Formula	Symmetry	System	observed	Method	Remark	ω_max(Γ) [cm⁻¹]
AuCuIn₄	No. 123	(110) in-plane biaxial strain of +1%	-	hybrid DFT (HSE06)	without LO-TO splitting	159
Sc₃Sb₂	No. 166	-	-	DFT (r2SCAN)	without LO-TO splitting	287
NaCu₃O₂	No. 3	-	-	DFT (r2SCAN)	without LO-TO splitting	673
CuAu-type CuInS₂	-	-	CuInS2 (I-42d): highest zone-centre phonon = 328 cm⁻¹ (infrared spectroscopy)	DFT-LDA	without LO-TO splitting	316
NaBiW₂O₈	No. 82	-	NaBiW2O8 (alloy, I41/a): highest zone-centre phonon = 910 cm⁻¹ (Raman)	DFT (r2SCAN)	without LO-TO splitting	917
Na₂SiSeO₆	No. 146	-	-	r²SCAN+D3(BJ)	without LO-TO splitting	784
CuAu-ordered Ga₀.₅Al₀.₅N	-	pressure: 4 GPa	-	DFT (PBEsol)	without LO-TO splitting	703
ZnNi₂Cu₃	No. 191	-	-	PET-OMat-S (machine-learned potential)	without LO-TO splitting	391
RbLi₂Sb	No. 225	-	-	hybrid DFT (HSE06)	without LO-TO splitting	226
Na2Li2TiO4	C2/m	-	-	DFT (PBEsol)	without LO-TO splitting	641
B19 TiPt	No. 51	uniaxially strained by +1.5% along [001]	-	DFT (PBEsol)	without LO-TO splitting	259
HfV₃P₂	No. 107	ε_biax = +1.5% in the (110) plane, all other strains zero	-	DFT (PBEsol)	without LO-TO splitting	401